First-principles data

With SevenNet-l3i5 (machine-learned potential), we obtain for Mn₂IrCoGe₂ in P6̄m2, hexagonal a lowest optical phonon at the zone centre (negative if imaginary) of -95.00 cm⁻¹.

Calculations on Ru₂Si in Pnma, orthorhombic with PBE (remark: doubtful: it includes the strain energy of another functional's geometry) yield a formation energy of -0.36 eV per atom.

With LDA, we obtain for Zn₃Al₂O₆ in Cm, monoclinic a volume of 10.2 Å³ per atom.

Calculations on MoRu in P-6m2 with revPBE yield a density of states within about 0.2 eV of the Fermi level of 0.890 states/eV per atom and a mean Fermi velocity of 5.174 10⁵ m/s.

With SevenNet-0 (machine-learned potential), we obtain for N-site C in TiN (1/16 substitution) a substitution energy of 1.59 eV.

Calculations on a neutral B vacancy in MnB₂ in P6/mmm, hexagonal (24-atom host supercell) with PBEsol yield a density of states within about 0.4 eV of the Fermi level of 0.341 states/eV per atom, a net spin moment of the cell of 0.001 μB and a largest spin moment on one atom of 2.057 μB.

With HSE06@PBE, we obtain for the (100) surface of HfO₂ in P4₂/nmc, tetragonal (t_film = 7.1 Å) a computed smallest direct gap of 5.553 eV. Experimentally, bulk HfO2 (monoclinic, P21/c) has a smallest direct gap of 5.61 eV (powder, 300 K, diffuse reflectance).

With PET-OMat-S (machine-learned potential), we obtain for TaVSe8 in P422 a formation energy of -0.45 eV per atom.